Q: What does DFT-PBE give for ZrPtSn (space group F-43m)?
A: The lowest Γ-point phonon frequency excluding acoustic modes (imaginary reported as negative) is 160.5 cm^-1, the average high-frequency dielectric constant is 17.44, the static refractive index n(0) averaged over directions is 4.177 and the signed birefringence (n_ε − n_ω) is 0.000.

Q: What does PET-OMat-S (machine-learned potential) give for Ti2CSi (space group Pmmn)?
A: The lowest Γ-point phonon frequency excluding acoustic modes (imaginary reported as negative) is -131.3 cm^-1.

Task: estimate the PET-OMat-S (machine-learned potential) result for RuSi₂ (space group Fm3̄m, No. 225).
Answer: lowest Γ-point phonon frequency excluding acoustic modes (imaginary reported as negative) 270.7 cm^-1

Task: estimate the GFN1-xTB (tight binding) result for InGa₄AlN₆ (space group P3m1, No. 156).
Answer: lowest Γ-point phonon frequency excluding acoustic modes (imaginary reported as negative) 45.06 cm^-1

Task: estimate the PET-MAD-S 1.6 (machine-learned potential) result for MgPbS₂ (space group P4/mmm, No. 123).
Answer: lowest Γ-point phonon frequency excluding acoustic modes (imaginary reported as negative) -102.2 cm^-1

Q: What does PET-OMat-S (machine-learned potential) give for InYAl₂N₄ (space group P4̄2m, No. 111)?
A: The lowest Γ-point phonon frequency excluding acoustic modes (imaginary reported as negative) is 130.6 cm^-1.

Q: What does DFT-PBEsol give for wurtzite CdO ((0001)-plane biaxial strain: +2%, cell clamped out of plane)?
A: The lowest Γ-point phonon frequency excluding acoustic modes (imaginary reported as negative) is 60.03 cm^-1.

Task: estimate the DFT-PBEsol result for TiNiSi2 (space group P4/mmm).
Answer: lowest Γ-point phonon frequency excluding acoustic modes (imaginary reported as negative) 64.71 cm^-1

Q: What does DFT-PBE give for SrHfS3 (space group P3m1)?
A: The lowest Γ-point phonon frequency excluding acoustic modes (imaginary reported as negative) is 81.52 cm^-1.

Task: estimate the DFT-PBEsol result for hexagonal-diamond Ge (space group P6₃/mmc, No. 194) ([112̄0] axis strained uniaxially by -2.25%).
Answer: lowest Γ-point phonon frequency excluding acoustic modes (imaginary reported as negative) 45.92 cm^-1

Q: What does PET-OMAD-S (machine-learned potential) give for HfTaC₂ (space group Cm, No. 8)?
A: The lowest Γ-point phonon frequency excluding acoustic modes (imaginary reported as negative) is 123.0 cm^-1.

Q: What does DFT-PBE give for 6H-SiC (space group P63mc) (+0.5% biaxial strain in the (0001) plane)?
A: The lowest Γ-point phonon frequency excluding acoustic modes (imaginary reported as negative) is 140.9 cm^-1, the average high-frequency dielectric constant is 7.136, the static refractive index n(0) averaged over directions is 2.671 and the signed birefringence (n_ε − n_ω) is 0.036.
In experiments on unstrained SiC (6-layer polytype, P63mc), the size of the birefringence is 0.043 (at 589 nm, Thibault's sodium-light value). In experiments on unstrained SiC (6H, P63mc), the electronic permittivity is 6.7 (300 K). In experiments on unstrained SiC (α, 6H, P63mc), the refractive index is 2.67.

Task: estimate the PET-OMAD-S+D3(BJ) (machine-learned potential) result for sylvanite (AuAgTe₄) ([010] axis strained uniaxially by +0.75%) (remark: doubtful: it relaxed to a cell whose proportions differ from the given one's by over 8%).
Answer: lowest Γ-point phonon frequency excluding acoustic modes (imaginary reported as negative) 45.46 cm^-1

Q: What does PET-OMAD-S (machine-learned potential) give for ZnSnCSe (space group I2₁2₁2₁, No. 24)?
A: The lowest Γ-point phonon frequency excluding acoustic modes (imaginary reported as negative) is 92.65 cm^-1.

Task: estimate the DFT-PBEsol result for w-BN (space group P6₃mc, No. 186) ([0001] axis strained by +1.5%, remaining dimensions unchanged).
Answer: lowest Γ-point phonon frequency excluding acoustic modes (imaginary reported as negative) 466.5 cm^-1 and average high-frequency dielectric constant 4.660
In experiments on unstrained BN (cubic), the electronic permittivity is 4.5 (polycrystal, 298 K, hot-pressed compact of crystallites, infrared reflectivity oscillator analysis).

Task: estimate the PET-MAD-S 1.6 (machine-learned potential) result for SnCd₂Te₃ (space group I4/mmm, No. 139).
Answer: lowest Γ-point phonon frequency excluding acoustic modes (imaginary reported as negative) 24.51 cm^-1

Task: estimate the PET-MAD-S 1.6 (machine-learned potential) result for Pt2Te2SeS (space group Pm).
Answer: lowest Γ-point phonon frequency excluding acoustic modes (imaginary reported as negative) 82.06 cm^-1

Task: estimate the DFT-PBE result for a sheet of BiSbS3.
Answer: lowest Γ-point phonon frequency excluding acoustic modes (imaginary reported as negative) 40.28 cm^-1

Task: estimate the PET-OMat-S (machine-learned potential) result for Pt2MnSe3 (space group P-3m1).
Answer: lowest Γ-point phonon frequency excluding acoustic modes (imaginary reported as negative) 43.63 cm^-1

Task: estimate the PET-OMat-S (machine-learned potential) result for CrTi₂HfN₄ (space group P2/m, No. 10).
Answer: lowest Γ-point phonon frequency excluding acoustic modes (imaginary reported as negative) 55.04 cm^-1

Task: estimate the DFT-PBEsol result for SrSnO₃ (space group Imma, No. 74) ((001)-plane biaxial strain: -4.5%, cell clamped out of plane).
Answer: lowest Γ-point phonon frequency excluding acoustic modes (imaginary reported as negative) 106.2 cm^-1, average high-frequency dielectric constant 4.177 and static refractive index n(0) averaged over directions 2.044

Q: What does PET-MAD-S 1.6 (machine-learned potential) give for OsRuAs₄ (space group P2/m, No. 10) ([001] axis strained uniaxially by +1.5%)?
A: The lowest Γ-point phonon frequency excluding acoustic modes (imaginary reported as negative) is 132.0 cm^-1.

Q: What does SevenNet-0 (machine-learned potential) give for FeNiO₂ (space group P3m1, No. 156)?
A: The lowest Γ-point phonon frequency excluding acoustic modes (imaginary reported as negative) is -100.2 cm^-1.

Q: What does DFT-PBE give for YGaAl₂N₄ (space group P3m1, No. 156) ([0001] axis strained uniaxially by -2%)?
A: The lowest Γ-point phonon frequency excluding acoustic modes (imaginary reported as negative) is 72.57 cm^-1, the average high-frequency dielectric constant is 5.919, the static refractive index n(0) averaged over directions is 2.433 and the signed birefringence (n_ε − n_ω) is -0.098.